DFT results

Q: What does WC give for AlAu (P-3m1, no. 164) (periodic 4/4 multilayer)?
A: The V/N is 16.7 Å^3/atom.

Q: What does LDA give for NaIr3B (P6/mmm, no. 191)?
A: The V/N is 13.8 Å^3/atom.

Q: What does PET-OMAD-S (machine-learned potential) give for BaBeSbH (P3m1, no. 156)?
A: The V/N is 20.5 Å^3/atom.

Task: estimate the optPBE-vdW result for IrSF (P3m1, no. 156).
Answer: V/N 16.2 Å^3/atom

Task: estimate the vdW-DF2 result for CaRhPtO6 (P312, no. 149).
Answer: V/N 13.7 Å^3/atom

Q: What does LDA give for MgCd3Te4 (P3m1, no. 156)?
A: The V/N is 33.1 Å^3/atom.

Q: What does PBEsol give for LiAg3TiS4 (P-43m)?
A: The V/N is 22.0 Å^3/atom.

Q: What does PET-MAD-S 1.6 (machine-learned potential) give for MgZn3Si4As8 (P1, no. 1)?
A: The V/N is 22.1 Å^3/atom.

Task: estimate the r²SCAN+D3(BJ)+SOC result for Sc4Zr (I4/m).
Answer: V/N 23.8 Å^3/atom

Q: What does HSE06 give for Cs2Cd2SSe2 (C2/m, no. 12) (-2% isotropic strain within the (100) plane)?
A: The V/N is 33.6 Å^3/atom.

Task: estimate the HSE06 result for Ti8Mo2NiPt (I4/mmm) (+1.5% biaxial strain in the (100) plane).
Answer: V/N 15.7 Å^3/atom

Task: estimate the HSE06 result for Sc2Ag3 (I4/mmm, no. 139) (at 2.5 GPa).
Answer: V/N 18.9 Å^3/atom

Q: What does mBEEF give for TiHf2B6 (P6/mmm, no. 191)?
A: The V/N is 9.3 Å^3/atom.

Q: What does PBEsol give for magnesium germanium diarsenide (MgGeAs2) (I-42d, no. 122)?
A: The V/N is 24.7 Å^3/atom.

Q: What does PBEsol give for WPtAu (P4/nmm, no. 129)?
A: The V/N is 15.9 Å^3/atom.

Q: What does MS-B86bl give for Sc2ZrIn (P4/mmm, no. 123)?
A: The V/N is 23.4 Å^3/atom.

In the lab, AgAlS2 (P3m1) shows a volume of 18.14 Å³/atom (diffraction).
Q: What does BEEF-vdW give for silver aluminum disulfide (AgAlS2) (P-4m2, no. 115)?
A: The V/N is 22.0 Å^3/atom.

Q: What does HSE06 give for Zr3AuAl3Si2 (P-62m, no. 189)?
A: The V/N is 17.3 Å^3/atom.

Task: estimate the LDA result for hafnium(IV) selenide (HfSe2) (R-3m, no. 166).
Answer: V/N 24.2 Å^3/atom

Experimentally, unstrained PtGe2 (Pnnm) has a volume of 17.39 Å³/atom (diffraction).
Q: What does r2SCAN give for platinum digermanide (PtGe2) (Pnnm, no. 58) (+1% isotropic strain within the (001) plane)?
A: The V/N is 17.8 Å^3/atom.

Task: estimate the SCAN result for MgYCu2Si2 (P-3m1, no. 164).
Answer: V/N 16.2 Å^3/atom

Q: What does MS1 give for NbRuSi (P-6m2, no. 187)?
A: The V/N is 14.7 Å^3/atom.

When unstrained NiSi (Pnma) is measured, the volume is 12.15 Å³/atom (diffraction).
Task: estimate the PBEsol result for B20 NiSi (P213) (+1.2% uniaxial strain along [001]).
Answer: V/N 11.2 Å^3/atom

Q: What does PET-OMat-S (machine-learned potential) give for Pb2SnSTeSe (C2, no. 5)?
A: The V/N is 30.3 Å^3/atom.